{"compound": "Nb1 Re1 S2 Se2", "space_group": "P-6m2, #187", "system": "-1% uniaxial deformation along [1-100]", "method": "r2SCAN+D3(BJ)", "a-axis lattice constant [Å]": 3.330, "unit-cell parameter c [Å]": 12.29, "density [g/cc]": 6.992, "mean nearest-neighbour distance [Å]": 2.483, "d_min(Re–first shell) [Å]": 2.399, "longest Re–X distance (X = first-shell neighbor) [Å]": 2.406}
{"compound": "open-framework Si (Si24)", "space_group": "Cmcm", "system": "-1.2% uniaxial strain along [010]", "experiment": "unstrained Si (Fd-3m): volume = 20.02 Å³/atom (298 K, diffraction)", "method": "DFT (PBE)", "volume [Å3/atom]": 21.8}
{"compound": "Al3 As5 Ga3 N1", "space_group": "Pmm2, #25", "system": "ε_biax = -1.6% in the (001) plane", "method": "optB88-vdW", "remark": "doubtful", "conduction-band effective mass [m_e]": 0.07}
{"compound": "Hg1 Pb1 Se2", "space_group": "P3m1, #156", "method": "DFT-LDA", "conduction-band effective mass [m_e]": 0.12}
{"compound": "O3 Rh2", "space_group": "R-3c, #167", "system": "ε_biax = +0.8% in the (0001) plane", "method": "SevenNet-0+D3(BJ) (machine-learned potential)", "lowest optical-branch frequency at the BZ center (negative for an imaginary mode) [cm^-1]": 118.2}
{"compound": "ordered W0.5Mo0.5Te2", "system": "2D sheet", "method": "HSE06@PBE", "electron affinity (EA) [eV]": 3.20}
{"compound": "C5 Ge2 Si5", "space_group": "P3m1, #156", "system": "1 GPa", "method": "optB88-vdW", "volume [Å3/atom]": 12.8}
{"compound": "BaCd", "space_group": "Pm-3m", "method": "DFT (PBE)", "N(E) within ~0.2 eV of EF [states/eV per atom]": 0.749, "mean magnitude of the group velocity on the Fermi surface [10⁵ m/s]": 5.970}